Computed values

- GaSb4As5 in Cm: PET-MAD-S 1.6 (machine-learned potential) volume 33.8 Å³ per atom
- In4BiSb3 in P-43m: CAM-B3LYP volume 35.3 Å³ per atom
- PdNi2Ga in P4/mmm, +0.8% biaxial strain in the (110) plane: DFT (r2SCAN) volume 12.5 Å³ per atom
- cubic cadmium fluoride: HISS+SOC volume 13.0 Å³ per atom [measured: volume 13.03 Å³/atom (diffraction)]
- Ga2Al2Te3S3 in Cm: vdW-DF-C09 volume 24.1 Å³ per atom
- BaPbBO3Br in P3, +1.2% biaxial strain in the (0001) plane: DFT (PBEsol) volume 22.6 Å³ per atom
- HfSiP2 in Pm: DFT (PBEsol) volume 16.1 Å³ per atom
- TaTi2W3C3 in P3m1: DFT (PBEsol) volume 12.5 Å³ per atom
- LaScPt2Zn in I-4m2: hybrid DFT (HSE06) volume 21.0 Å³ per atom
- YRuIrGa2 in I-4m2: DFT (r2SCAN) volume 17.8 Å³ per atom
- CaInVF6 in P312: hybrid DFT (HSE06) volume 18.4 Å³ per atom
- Pt6CdAg3 in Pm, +2.25% biaxial strain in the (010) plane: DFT (r2SCAN) volume 16.4 Å³ per atom